Task: estimate the r2SCAN result for cesium niobate in Pbcm.
Answer: bulk elastic modulus 22 GPa

Task: estimate the r2SCAN result for Pd13MgCa2Si2 in P4/mmm.
Answer: bulk elastic modulus 135 GPa

Q: What does PBEsol give for Ni2Cu12Li2Te15 in Pm?
A: The bulk elastic modulus is 36 GPa.

Task: estimate the r2SCAN result for arsenopyrite-type cobalt diantimonide.
Answer: bulk elastic modulus 107 GPa

Q: What does r2SCAN give for Heusler AlHfCo2?
A: The bulk elastic modulus is 162 GPa.

Task: estimate the r2SCAN result for Ir2Ta in Pnma.
Answer: bulk elastic modulus 320 GPa

Task: estimate the r2SCAN result for TiZrHfN3 in P3112.
Answer: bulk elastic modulus 250 GPa

Q: What does r2SCAN give for Mg2Cu3Ge in P4132?
A: The bulk elastic modulus is 102 GPa.

Q: What does r2SCAN give for BiMgO3 in R3?
A: The bulk elastic modulus is 123 GPa.

Q: What does r2SCAN give for Lu6Ba4O13 in Iba2?
A: The bulk elastic modulus is 107 GPa.

Task: estimate the r2SCAN result for Zn2CuLuO4 in P-3m1.
Answer: bulk elastic modulus 140 GPa

Q: What does r2SCAN give for Ta2Sr4O9 in P-3c1?
A: The bulk elastic modulus is 107 GPa.

Q: What does r2SCAN give for UB6O12 in Pc?
A: The bulk elastic modulus is 40 GPa.

Task: estimate the r2SCAN result for Zr2HfN3 in P-3m1.
Answer: bulk elastic modulus 268 GPa

Task: estimate the r2SCAN+rVV10 result for Pa3CsO2N4 in P21/c.
Answer: bulk elastic modulus 133 GPa

Q: What does r2SCAN+rVV10 give for C6H8O2N2S in P-1?
A: The bulk elastic modulus is 14 GPa.

In experiments on MnRhP (P-62m), the bulk modulus is 213.5 GPa (high-pressure X-ray diffraction).
Task: estimate the r2SCAN result for MnRhP in P-62m.
Answer: bulk elastic modulus 170 GPa

Q: What does r2SCAN give for Sn3SrO4 in P-62c?
A: The bulk elastic modulus is 44 GPa.

Q: What does r2SCAN give for IrOs2FeMn2 in C2/m?
A: The bulk elastic modulus is 231 GPa.

Q: What does r2SCAN give for Re4ZrGe2 in P42/mnm?
A: The bulk elastic modulus is 260 GPa.

Task: estimate the r2SCAN+rVV10 result for MgScB3 in R-3m.
Answer: bulk elastic modulus 139 GPa

Q: What does r2SCAN+rVV10 give for CdCsAs in P63/mmc?
A: The bulk elastic modulus is 30 GPa.

Q: What does r2SCAN give for Ti2NaN3 in Cmc21?
A: The bulk elastic modulus is 110 GPa.

Q: What does r2SCAN+U+rVV10 give for NiHN3O9 in P1?
A: The bulk elastic modulus is 29 GPa.

Task: estimate the r2SCAN+U+rVV10 result for VCuO4 in Imma.
Answer: bulk elastic modulus 106 GPa

Q: What does r2SCAN give for TaZrSi2AsS in P4/nmm?
A: The bulk elastic modulus is 145 GPa.

Q: What does r2SCAN+rVV10 give for InAlSb2 in P-4m2?
A: The bulk elastic modulus is 52 GPa.

Q: What does r2SCAN+U give for W2La5O12 in C2/m?
A: The bulk elastic modulus is 150 GPa.

Q: What does r2SCAN+rVV10 give for TcBi14PbAs8S12 in Cm?
A: The bulk elastic modulus is 41 GPa.

Measurements on NbAs (tetragonal, I41md) find a bulk modulus of 180 GPa (high-pressure XRD).
Q: What does r2SCAN give for NbAs in Pmmn?
A: The bulk elastic modulus is 168 GPa.

Task: estimate the r2SCAN result for MoTa12O33 in C2.
Answer: bulk elastic modulus 189 GPa

Task: estimate the r2SCAN+rVV10 result for AlGa2Ge3As3O18 in P312.
Answer: bulk elastic modulus 228 GPa